Within TPSSh, AgHg2GaSe4 in I-42m is found to have a mean atomic volume of 27.7 Å³ per atom.
Within HSE06, VHf2NbC4 in Pmmm is found to have a calculated band gap of 0.00 eV.
Within PBEsol0, Zn2BN2Cl in C2/c is found to have a Debye temperature (elastic) of 406.1 K.
Within r²SCAN, LuYO3 in P21/m is found to have an enthalpy of formation of -3.66 eV/atom.
Within SCAN, B2 RhZn is found to have a calculated band gap of 0.00 eV.
tetragonal LaFe2C2 in I4/mmm was studied in LDA (remark: doubtful: it includes the strain energy of another functional's geometry), where its enthalpy of formation equals -0.35 eV/atom.
Within r²SCAN, CrB-type YGe in Cmcm (+1.2% shear strain between [010] and [100]) is found to have a minimum optical phonon frequency ω_min at the Γ point (imaginary modes negative) of 108.9 cm⁻¹.
Within GGA-PBEsol, rhombohedral CsNbO3 in R3m is found to have a mean atomic volume of 14.8 Å³ per atom. Experimentally, CsNbO3 (P21/c) has a volume of 18.67 Å³/atom (diffraction).
Within GGA-PBEsol, Y2ScGa6 in P6/mmm is found to have a bulk elastic modulus of 75 GPa.
Within HSE06, cubic AlN in Fm-3m (-1.2% biaxial strain in the (001) plane) is found to have a calculated band gap of 6.09 eV. In the lab, unstrained AlN (phase not stated) shows a band gap of 5.9 eV (298 K, listed as indirect).
Within BEEF-vdW, rhombohedral AgB in R-3m (remark: doubtful) is found to have a mean carrier speed at the Fermi energy of 8.577 10⁵ m/s.
Within r²SCAN, gamma-TeO2 (-3.6% uniaxial strain along [100], other dimensions held) is found to have an average nearest-neighbor distance ⟨d_NN⟩ of 1.877 Å, a shortest center-to-vertex distance in the Te coordination polyhedron of 1.856 Å and a maximum first-shell bond length around tellurium of 2.202 Å.
orthorhombic MgLa2O4 in Cmce was studied in SevenNet-0 (machine-learned potential), where its mean atomic volume equals 14.1 Å³ per atom.
hexagonal MgSc4C2S in P-6m2 was studied in r²SCAN, where its enthalpy of formation equals -1.03 eV/atom.
Within GGA-PBEsol, tetragonal TaCu2Al3 in P4/mmm (on the lattice of TaCu2Zn3) is found to have a density of states N(E) averaged over approximately E_F ± 0.2 eV of 0.353 states/eV per atom, a Drude plasma energy ħω_p averaged over directions of 5.096 eV, an in-plane Drude plasma frequency of 5.308 eV, a bare c-axis plasma frequency ω_p,c of 4.642 eV, a direction-averaged ρλ of 12.52 10⁻¹⁶ Ω m² and an in-plane ρ_0 × λ (⊥ c) of 11.63 10⁻¹⁶ Ω m².
monoclinic Si in C2/m (at 0.5 GPa) was studied in r²SCAN, where its cell length a equals 13.80 Å, its lattice parameter b equals 3.839 Å, its c-axis length equals 6.323 Å, its crystallographic density D_x equals 2.244 g cm⁻³, its average nearest-neighbor distance ⟨d_NN⟩ equals 2.334 Å and its shortest center-to-vertex distance in the Si coordination polyhedron equals 2.312 Å. Experiment gives Si (phase not stated) at ambient pressure a density of 2.33 g/cm³ (p+ diffused layer).
cubic BaFeO3 in Pm-3m (-0.75% biaxial strain in the (001) plane) was studied in GGA-PBEsol, where its density of states N(E) averaged over approximately E_F ± 0.2 eV equals 0.227 states/eV per atom, its spin polarisation in the vicinity of the Fermi level equals -23.80 %, its maximum spin magnetic moment on a single atom equals 2.739 μ_B, its strain energy equals 1.240 meV atom⁻¹ and its average in-plane stress (tensile positive) equals -2.317 GPa.
Within SevenNet-l3i5 (machine-learned potential), tetragonal BaCuAlSi2 in I-4m2 (+1.6% uniaxial strain along [001]) is found to have a minimum optical phonon frequency ω_min at the Γ point (imaginary modes negative) of 58.92 cm⁻¹.
Within GGA-PBEsol, trigonal CaScNi2As2 in P-3m1 is found to have a mean atomic volume of 17.1 Å³ per atom.
Mg2Sc2Cu in I4/mmm was studied in OFR2, where its calculated band gap equals 0.00 eV.
Within r²SCAN, tetragonal TiAuAl2 in P4/mmm is found to have a cell length a of 4.050 Å, a c-axis length of 3.831 Å, a crystallographic density D_x of 7.896 g cm⁻³ and an average nearest-neighbor distance ⟨d_NN⟩ of 2.787 Å.
Within PET-OMAD-S (machine-learned potential), orthorhombic TlCuHfSe3 in Cmcm is found to have an enthalpy of formation of -0.85 eV/atom.
Within HSE06, orthorhombic TiVSi2 in Pmc21 is found to have a calculated band gap of 0.00 eV.
Within evGW0@r2SCAN, monoclinic Pb2Cd2Se3Te in Pm is found to have a calculated band gap of 1.29 eV.
cubic MgZrCu4 in F-43m was studied in WC, where its minimum optical phonon frequency ω_min at the Γ point (imaginary modes negative) equals 128.8 cm⁻¹.
Zr2Si in I4/mcm was studied in r²SCAN, where its bulk elastic modulus equals 132 GPa.
trigonal ZrPt2SSe5 in P3m1 (+2.25% uniaxial strain along [0001], other dimensions held) was studied in rVV10 (remark: without LO-TO splitting), where its highest-frequency Γ mode without LO–TO splitting equals 290 cm⁻¹.
orthorhombic Sr2GeO4 in Ama2 was studied in GGA-PBEsol, where its mean atomic volume equals 15.3 Å³ per atom.
tetragonal LaYO2H2 in P-4m2 was studied in r²SCAN (remark: without LO-TO splitting), where its highest-frequency Γ mode without LO–TO splitting equals 1149 cm⁻¹.
trigonal GaAlTeS in P3m1 was studied in LDA (remark: doubtful), where its conduction-band effective mass equals 0.45 m0.
Within r2SCAN+D4, SrMgAg2In2 in C2/m is found to have a density of states N(E) averaged over approximately E_F ± 0.4 eV of 0.385 states/eV per atom.
hexagonal TiBiS2 in P-6m2 (+1.8% shear strain between [11-20] and [0001]) was studied in WC, where its density of states N(E) averaged over approximately E_F ± 0.2 eV equals 0.762 states/eV per atom, its spin polarisation in the vicinity of the Fermi level equals -2.31 % and its maximum spin magnetic moment on a single atom equals 0.123 μ_B.